moncheite (PtTe₂), +1% biaxial strain in the (0001) plane / HSE12s / theoretical VBM–CBM gap 0.00 eV [lab value: PtTe2 (layered 1T, P-3m1): band gap = 0.5 eV (monolayer, scanning tunneling spectroscopy)]
HfTa3CN2 (Imm2) / mBEEF / N(E) within ~0.2 eV of EF 0.394 states/eV per atom
C₆H₁₆Al₂Cl₄N₂ (P-1, No. 2), +0.5% uniaxial strain along [010] / HSE06+D3 / theoretical minimum direct energy gap 7.240 eV
NbSn₂Se₂S₄ (C2/m, No. 12), -0.75% biaxial strain in the (001) plane / r2SCAN+D3(BJ) / N(E) within ~0.2 eV of EF 0.223 states/eV per atom / E(ε) − E(0) 0.729 meV atom⁻¹ / average in-plane stress (σxx + σyy)/2 (tensile > 0) -0.709 GPa
Ag₂ZnSiSe₂Te₂ (C2, No. 5) / HSE06 hybrid DFT / theoretical minimum direct energy gap 1.236 eV
hafnium nitride HfN (P6₃/mmc, No. 194), started as P63/mmc / DFT (PBEsol) (remark: doubtful) / average vF 5.100 10⁵ m/s
Cu3AsSe4 (P-43m) / vdW-DF-C09 / mean atomic volume 21.7 Å³/atom
Mg-Gd-Au compound Mg₂GdAu (I4/mmm, No. 139) / HSE06 hybrid DFT / bulk modulus K 62 GPa
barium zirconium nitride BaZrN₂ (R-3m, No. 166), -1.6% biaxial strain in the (10-10) plane / r2SCAN meta-GGA / E(ε) − E(0) 9.375 meV atom⁻¹ / average in-plane stress (σxx + σyy)/2 (tensile > 0) -5.807 GPa
beta-MoGe2 (I4/mmm), +0.8% uniaxial strain along [110] / r2SCAN meta-GGA / mean strain normal to the load axis -0.110 %
Ti-Pt-Al compound Ti₂PtAl₃ (P6₃/mmc, No. 194), +3% biaxial strain in the (0001) plane / DFT (PBEsol) / theoretical VBM–CBM gap 0.00 eV
tetragonal Bi₄Ti₃O₁₂ / r2SCAN0 / theoretical minimum direct energy gap 4.775 eV / median photon energy of the optical transitions 8.252 eV
BaSrSn2Se4 (P2/m) / HSE06 hybrid DFT (remark: doubtful: it includes the strain energy of another functional's geometry) / ΔEf -1.28 eV/atom
Sc-Ru-Ni compound Sc₂RuNi (P4/mmm, No. 123) / HSE06 hybrid DFT / elastic-constant Debye temperature TD 425.0 K
iridium nickel silicide IrNiSi (P4/nmm, No. 129) / r2SCAN meta-GGA / cell length a 3.511 Å / c-axis lattice parameter 5.980 Å / mass per unit volume 12.57 g/cm3 / average nearest-neighbor distance 2.330 Å
413 MAX phase Ti₄AlN₃, +2% biaxial strain in the (10-10) plane / DFT (PBEsol) / mean atomic volume 11.4 Å³/atom [lab value: unstrained Ti4AlN3 (P63/mmc): volume = 11.33 Å³/atom (diffraction)]
C18H18Cl2N2O2 (P-1), -2% biaxial strain in the (010) plane / rVV10 (remark: doubtful) / hole conductivity effective mass (directional harmonic mean) 3.400 m_e
K₂CN₂ (C2/m, No. 12) / LAK / ΔEf -0.69 eV/atom
Fe4TiSi3 (P4/mmm), -2% biaxial strain in the (001) plane / r2SCAN meta-GGA / mean atomic volume 10.4 Å³/atom
Al₅Ga₂P₆As (R3m, No. 160), at 4 GPa / DFT (PBEsol) / mean atomic volume 19.8 Å³/atom
copper cadmium oxide Cu₂CdO₄ (I4₁/a, No. 88), +3% biaxial strain in the (001) plane, other dimensions held / HSE06 hybrid DFT / average nearest-neighbor distance 1.922 Å / shortest Cu–neighbor distance in the first coordination shell 1.840 Å / longest Cu bond length in the first coordination shell 1.841 Å
RhZn2Ga (P21/m) / PET-MAD-S 1.6 (machine-learned potential) / ΔEf -0.41 eV/atom
MgCd3S2Se2 (Fmm2) / PET-OMAD-S (machine-learned potential) / lowest optical phonon frequency at Γ (imaginary shown as negative) 48.29 1/cm
yttrium indium iodide YInI (P-3m1, No. 164) / r2SCAN meta-GGA (remark: doubtful: it includes the strain energy of another functional's geometry) / ΔEf -1.15 eV/atom